Formula; observed; Method; Volume [A^3/atom]
wurtz-stannite AgCd2GaS4; volume 23.30 Å³/atom (293 K, diffraction); HISS; 23.3